DFT results

We ran PET-OMat-S (machine-learned potential) on NbMo2 [P-3m1, No. 164] (remark: without LO-TO splitting) and found that its highest zone-center phonon is 230 cm-1.
We ran PBE+D3(BJ) on TaMoS4 [Pm, No. 6] and found that its density of states within about 0.2 eV of the Fermi level is 0.443 states/eV per atom.
We ran GGA-PBEsol on HgB2CSn [Pmn21, No. 31] and found that its density of states within about 0.2 eV of the Fermi level is 0.271 states/eV per atom.
When Sn4Ge4Se7Te [Pm, No. 6] (+2% uniaxial strain parallel to [100]) is calculated with rVV10, the longest distance from Te to its first shell of neighbours is 3.490 Å and the mean transverse strain is -0.636 %.
We ran WC on fluorite CdF2 [Fm-3m] (-3.6% biaxial strain in the (001) plane, other dimensions held) (remark: doubtful: it includes the strain energy of another functional's geometry) and found that its energy relative to the unstrained cell is 28.66 meV/atom.
We ran MACE-MPA-0+D3(BJ) (machine-learned potential) on Al8P7As [Cm] and found that its lowest optical phonon at the zone centre (negative if imaginary) is 94.52 cm⁻¹.
We ran PET-OMAD-S+D3(BJ) (machine-learned potential) on zinc-blende AlN (-0.8% equibiaxial strain in (001)) and found that its energy relative to the unstrained cell is 1.136 meV/atom and its mean in-plane stress, positive in tension is -2.251 GPa.
When ordered Cd0.5Hg0.5Se [P-4m2, No. 115] is calculated with GGA-PBEsol, the volume is 29 Å³/atom.
When WSeS [P-3m1, No. 164] (-1.2% uniaxial strain parallel to [1-100]) is calculated with vdW-DF-C09, the electron effective mass is 0.47 m_e.
We ran revPBE on LiNbO3 [Pm-3m] and found that its volume is 13 Å³/atom. Measurements on LiNbO3 (R3c) find a volume of 10.62 Å³/atom (293 K, diffraction).
We ran GGA-PBE on Hf3ZrO8 [P-43m] and found that its lowest optical phonon at the zone centre (negative if imaginary) is -131.4 cm⁻¹, its mean electronic relative permittivity is 5.238, its long-wavelength refractive index (mean over directions) is 2.289 and its birefringence (extraordinary less ordinary index) is 0.000.
We ran GGA-PBEsol on LaSc2S4I [P4/mmm] (on the lattice of LaSc2S4Br) and found that its shear modulus (Hill average) is 14.12 GPa, its Young's modulus (Hill average) is 39.42 GPa, its elastic constant C11 is 105.5 GPa, its elastic constant C12 is 62.41 GPa and its elastic constant C13 is 41.96 GPa.
We ran CHGNet 0.3.0 (machine-learned potential) on HfN [Fm-3m, No. 225] (cell parameters taken from TiN) and found that its shear modulus (Hill average) is 121.9 GPa, its Young's modulus (Hill average) is 345.6 GPa, its elastic constant C11 is 1159 GPa, its elastic constant C12 is 462.8 GPa, its elastic constant C44 is 49.23 GPa and its Poisson's ratio (Hill average) is 0.417. As measured, unstrained HfN (NaCl type, Fm-3m) has a Young's modulus of 464 GPa. As measured, unstrained HfN (cubic, Fm-3m) has a Poisson's ratio of 0.25. As measured, unstrained HfN (rock salt, Fm-3m) has a shear modulus of 174 GPa.
We ran GGA-PBE on Ag5HgSbO6 [P-31c] (-1.2% biaxial strain in the (11-20) plane) and found that its lattice constant a is 5.993 Å, its lattice constant c is 12.32 Å, its density is 8.185 g/cm³, its mean distance to the nearest neighbour is 2.121 Å, its shortest distance from Sb to its first shell of neighbours is 2.033 Å and its longest distance from Sb to its first shell of neighbours is 2.043 Å.
When cubic KMnF3 is calculated with GGA-PBEsol, the volume is 14 Å³/atom. Experimentally, it has a volume of 14.68 Å³/atom (240 K, diffraction).
When MgZn6O7 [R3m, No. 160] is calculated with rigid-ion Morse (force field), the elastic constant C44 is 31.90 GPa.
When Mn3Ge [Pm-3n, No. 223] (-2% uniaxial strain parallel to [001]) is calculated with SevenNet-l3i5 (machine-learned potential), the energy relative to the unstrained cell is 2.479 meV/atom and the uniaxial stress, positive in tension is -3.731 GPa.
We ran MACE-MPA-0 (machine-learned potential) on Hf4CN3 [Pm-3m, No. 221] and found that its longitudinal speed of sound in a polycrystal is 6.285 km/s, its transverse speed of sound in a polycrystal is 3.594 km/s and its elastic Debye temperature is 523.2 K.
When ordered Zr0.5Ti0.5O2 [I-4m2, No. 119] (+4.5% equibiaxial strain in (001)) is calculated with GGA-PBE (remark: without LO-TO splitting), the highest zone-center phonon is 562 cm-1. Experiment gives unstrained Zr0.5Ti0.5O2 (alloy, Pbcn) a highest zone-centre phonon of 799 cm⁻¹ (Raman spectroscopy).
When AlCu3 [Pmm2] is calculated with vdW-DF, the density of states within about 0.2 eV of the Fermi level is 0.272 states/eV per atom.
We ran MACE-MPA-0 (machine-learned potential) on Mo6IrPt [Pm-3, No. 200] and found that its formation energy is -0.1 eV/atom.
We ran r²SCAN on Nb2Ti6Si7Ge [Pmmm, No. 47] and found that its formation energy is -0.5 eV/atom.
When CdHgZnS3 [P3m1, No. 156] (-3.6% equibiaxial strain in (0001)) is calculated with Stillinger-Weber (force field), the volume is 22 Å³/atom.
When TiRuTe [F-43m, No. 216] is calculated with GGA-PBEsol, the electron effective mass is 0.61 m_e.
We ran GGA-PBEsol on PtCrO2 [C2/m] and found that its density is 10.80 g/cm³, its mean distance to the nearest neighbour is 1.968 Å, its lattice constant a is 4.804 Å, its lattice constant b is 2.915 Å, its lattice constant c is 6.309 Å and its β of the conventional cell is 103.8 °.
When 1T-HfSe2 (-1.5% biaxial strain parallel to (0001), zero out-of-plane strain) is calculated with HSE06@PBE, the calculated smallest direct gap is 2.033 eV. As measured, unstrained HfSe2 (1T, P-3m1) has a smallest direct gap of 2.02 eV (reflectivity).
We ran HSE06@PBE on ordered Zr0.5Hf0.5O2 [P-4m2, No. 115] (-1% equibiaxial strain in (001)) and found that its calculated smallest direct gap is 6.410 eV.
When PbHgTe2 [R-3m, No. 166] (pressurized to 1 GPa) is calculated with PET-OMat-S (machine-learned potential), the volume is 31 Å³/atom.
When LiTl3Ga3Bi [P4mm, No. 99] is calculated with GGA-PBEsol, the formation energy is 0.0 eV/atom.
When ScGaAl2O6 [R3, No. 146] (+1.5% equibiaxial strain in (0001)) is calculated with CHGNet 0.3.0 (machine-learned potential), the energy relative to the unstrained cell is 5.059 meV/atom and the mean in-plane stress, positive in tension is 5.283 GPa.
We ran r²SCAN on ScCuSTe [Pmm2, No. 25] (-3% uniaxial strain parallel to [001]) and found that its lowest optical phonon at the zone centre (negative if imaginary) is 65.05 cm⁻¹.
When GeBiSbSe4 [I-4m2, No. 119] (pressurized to 8 GPa) is calculated with PW91, the calculated band gap is 0.0 eV.